Simulation summary

Crystal, Symmetry, Case, experimental value, Method, Remark, Result
tetragonal Zn5SSe4, "I-4m2, no. 119", -, -, SOGGA, -, electron band mass 0.11 mₑ
rhombohedral Ta5W2 intermetallic, "R-3m, no. 166", -, -, vdW-DF-cx, -, volume per atom 17.2 Å^3/atom
tetragonal Hf2Mn intermetallic, "I4/mmm, no. 139", -, -, HSE06, -, incompressibility 129 GPa
cubic YZrIn2 intermetallic, "Fm-3m, no. 225", -, -, HISS, doubtful: the cell is unstable against strain in DFT, elastic stiffness constant C11 49.16 GPa; elastic stiffness constant C12 94.33 GPa; elastic stiffness constant C44 30.11 GPa
orthorhombic Ga4NAs3, "Amm2, no. 38", -, -, HSE06, -, theoretical bandgap energy 0.00 eV
tetragonal V2MoIr intermetallic, "P4/mmm, no. 123", -, -, HSE12s, -, DOS within ~0.2 eV of EF 0.885 states/eV per atom; Fermi velocity averaged over the Fermi surface 3.368 10⁵ m/s
tetragonal lead oxide (PbO2), "I41/amd, no. 141", +3% biaxial strain in the (100) plane, -, WC, -, DOS within ~0.2 eV of EF 0.755 states/eV per atom
D03 Fe3Ga, "Fm-3m, no. 225", at 6 GPa, Fe3Ga (Fm-3m) at ambient pressure: ordered moment = 1.7 μB (for Fe), LDA, -, DOS within ~0.2 eV of EF 1.065 states/eV per atom; Fermi velocity averaged over the Fermi surface 1.974 10⁵ m/s; degree of spin polarisation around EF 3.57 %; maximum atom-resolved spin moment 2.250 Bohr magnetons
AlB2-type TiB2, P6/mmm, +2.4% biaxial strain in the (10-10) plane, -, AM05, without LO-TO splitting, highest Γ-point phonon frequency 905 1/cm
cubic magnesium telluride (MgTe), "Fm-3m, no. 225", -, -, AFQMC, -, incompressibility 53 GPa
cubic barium aluminum tantalum oxide (Ba2AlTaO6), "Fm-3m, no. 225", -, -, HSE06+BSE, -, binding energy of the lowest Q = 0 exciton 0.763 eV; n at 589 nm including e–h interaction 2.246
Ti2S3Te, P3m1, -, -, rVV10, -, "crystallographic density Dx 4.020 g/cm^3; ⟨dNN⟩ 2.502 Å; a 3.526 Å; lattice parameter c 12.26 Å; ⟨dNN⟩ (Ti site, 6-fold coordination) 2.539 Å"
rhombohedral scandium zirconium nitride (Sc2ZrN2), "R-3m, no. 166", -, -, LDA, -, volume per atom 13.8 Å^3/atom
rhombohedral zinc tin selenide (Zn5Sn3Se8), "R-3m, no. 166", -, -, PBEsol, -, ΔHf -0.40 eV atom⁻¹
rhombohedral gallium sulfide (GaS), "R-3m, no. 166", "-1.5% uniaxial strain along [0001], other dimensions held", "GaS (3-layer polytype, R-3m): band gap = 2.55 eV (film, room-temperature photoluminescence)", evGW@r2SCAN, -, theoretical bandgap energy 2.74 eV
rhombohedral CsKBrI, "R3m, no. 160", -, -, PET-OMat-S (machine-learned potential), -, elastic stiffness constant C44 7.76 GPa; VRH Poisson's ratio 0.281; polycrystalline longitudinal elastic wave velocity vl 2.304 km/s; transverse sound velocity vt of the polycrystalline aggregate 1.271 km/s; θD from elastic constants 115.8 K
monoclinic magnesium zinc oxide (Mg2ZnO3), "C2/c, no. 15", -, -, HSE06, doubtful: it includes the strain energy of another functional's geometry, ΔHf -2.34 eV atom⁻¹
monoclinic AgGeTaO5, "C2/c, no. 15", -, -, r2SCAN+D3(BJ)-ATM, -, "orientationally averaged electronic relative permittivity εr,∞ 4.293; static refractive index n(0) averaged over directions 2.072"
PbGeSi6, Cm, -, -, SG4, -, DOS within ~0.2 eV of EF 0.076 states/eV per atom
monoclinic InGa2NAs2, "Cm, no. 8", -, -, PBEsol, -, volume per atom 19.8 Å^3/atom
hexagonal lutetium scandium boride (Lu3ScB8), "P6/mmm, no. 191", -, -, HSE06, -, DOS within ~0.4 eV of EF 0.221 states/eV per atom; mixing energy relative to ScB2 and LuB2 in the P6/mmm structure 8.011 meV atom⁻¹
rhombohedral LaAlCO, "R-3m, no. 166", -, -, r²SCAN, -, ΔHf -1.63 eV atom⁻¹
monoclinic copper bismuth manganese oxide (CuBi2MnO6), "C2/m, no. 12", -, -, r²SCAN, not the ground state, electron band mass 1.24 mₑ
Hf2PtH2, I4/mmm, -, -, HSE06, -, DOS within ~0.2 eV of EF 0.487 states/eV per atom; G_Hill 40.12 GPa; E_Hill 111.5 GPa; elastic stiffness constant C11 219.8 GPa; elastic stiffness constant C12 119.8 GPa; elastic stiffness constant C13 153.2 GPa